crystal & space group & system & experiment & theory & remark & result \\
\hline
LaRhTe & F-43m & - & - & r²SCAN & - & formation energy -1.27 eV atom⁻¹ \\
FeNi$_3$Al$_4$ & P4/mmm & under biaxial strain of +2.4% in the (100) plane, other dimensions fixed & - & r²SCAN & - & mean nearest-neighbour distance 2.501 Å; smallest first-neighbour distance of iron 2.470 Å; longest Fe–X distance (X = first-shell neighbor) 2.470 Å \\
SrScGa & P4/nmm & - & - & r²SCAN & doubtful: so small a gap may close between the k-points & calculated bandgap energy 0.08 eV \\
PbVO$_2$H & P4/mmm & - & - & SevenNet-l3i5 (machine-learned potential) & not the ground state; doubtful: it relaxed to a cell whose proportions differ from the given one's by over 8%; without LO-TO splitting & maximum zone-center phonon frequency (no LO-TO splitting) 894 cm^-1 \\
Al$_3$BP$_3$Sb & P3m1 & pressurized to 2 GPa & - & PBEsol & - & volume per atom 19.4 A^3/atom \\
Ba$_2$Mg$_2$AlGa$_5$ & C222 & - & - & LDA & - & formation energy -0.46 eV atom⁻¹ \\
In$_4$N$_2$PAs & P-42m & - & - & LDA & - & volume per atom 20.2 A^3/atom \\
CsAgOsO$_4$ & I-4 & - & - & PBEsol & - & elastic constant C$_{13}$ 15.56 GPa; elastic constant C$_{33}$ 23.56 GPa; elastic constant C$_{44}$ 3.91 GPa; Voigt-Reuss-Hill Poisson ratio ν$_{VRH}$ 0.376; polycrystalline P-wave velocity 2.188 km/s; transverse elastic wave velocity in the polycrystal 0.977 km/s \\
WCo & Pmma & under biaxial strain of +1.5% in the (001) plane, other dimensions fixed & - & r²SCAN & without LO-TO splitting & maximum zone-center phonon frequency (no LO-TO splitting) 256 cm^-1 \\
Ba$_2$MgAu & Amm2 & - & - & r²SCAN+SOC & - & near-Fermi-level density of states (DOS, window half-width ≈ 0.2 eV) 0.772 states/eV per atom; average electron speed at the Fermi level 3.206 10⁵ m/s \\
NaLa$_2$RbTe$_4$ & P2/m & - & - & PBEsol & - & bulk modulus B$_0$ 27 GPa \\
GdSnN & P4/nmm & at 1 GPa & - & r²SCAN & without LO-TO splitting & maximum zone-center phonon frequency (no LO-TO splitting) 533 cm^-1 \\
Ti$_2$WIn & P4/mmm & uniaxially strained by +2% along [110] & - & HSE06 & - & calculated bandgap energy 0.00 eV \\
NiWO4 & P2/c & -1.5% biaxial strain in the (100) plane & unstrained NiWO4 (monoclinic wolframite, P2/c): highest zone-centre phonon 892 cm⁻¹ (single crystal, 300 K, polarized Raman scattering) & PBEsol & not the ground state; without LO-TO splitting & maximum zone-center phonon frequency (no LO-TO splitting) 834 cm^-1 \\
Cu$_3$TaS$_3$Te & R3m & shear strain of +3.38% between the [0001] and [1-100] directions & - & HSE06 & - & calculated bandgap energy 2.41 eV \\
Ag$_2$CuSiS$_4$ & I-4 & - & - & r²SCAN & - & formation energy -0.44 eV atom⁻¹ \\